Calculated properties

InMo4O6 in P4/mbm, no. 127 by r2SCAN+U → theoretical density 6.81 g/cm3, energy relative to competing phases 279 meV per atom, density of states at the Fermi energy 0.14 per eV per atom
Zn2Sn2SbP3 in C2, no. 5, temperature: 300, mass of: Sb, mass: 31.0 by Boltzmann equation in r2SCAN+rVV10, with Sb's mass set to 31 → average lattice thermal conductivity at 300 K (BTE, r2SCAN) with the atomic mass of one element changed 27.75 W/m-K, lattice thermal conductivity along the most conductive direction at 300 K (BTE, r2SCAN, atomic mass of one element changed) 29.21 W/m-K, r2SCAN BTE phonon thermal conductivity κph in the direction of poorest heat conduction at 300 K, with one element assigned a different mass 26.04 W/m-K, lattice thermal conductivity anisotropy κ_max/κ_min at 300 K with one element's mass changed (BTE, r2SCAN) 1.12, mean phonon thermal conductivity of the isotopically pure crystal at 300 K from the Boltzmann transport equation in r2SCAN, with the mass of one element altered 31.04 W/m-K, mean relative phonon linewidth at 300 K (BTE, r2SCAN, one element's mass changed) 0.41 %
Li3NiFe4O8 in P1 by r2SCAN+U → E_form -1.8 eV/atom
beta-Ga2O3 in C2/m, no. 12 by r2SCAN+rVV10 → volume per atom 10 Å^3/atom; vs lab value: volume 10.44 Å³/atom (273 K, diffraction)
Ta6Cu8Be15 in Fm-3m, no. 225, (110) slab by r²SCAN → surface energy γ 2.9 J/m^2
HgZn4S5 in R3m by r2SCAN+rVV10 → volume per atom 20 Å^3/atom
Ag2SnTe2Se in Cmc21, no. 36 by r²SCAN → theoretical density 5.85 g/cm3, energy relative to competing phases 23 meV per atom, E_coh per atom 2.87 eV/atom
TiZn2Ge in P4/mmm, no. 123 by r²SCAN → volume per atom 15 Å^3/atom